Rb2NaYF6 (Fm-3m): theory against experiment

Volume: calculated: PBE 18.28 Å³/atom | experiment: 17.59 Å³/atom (diffraction)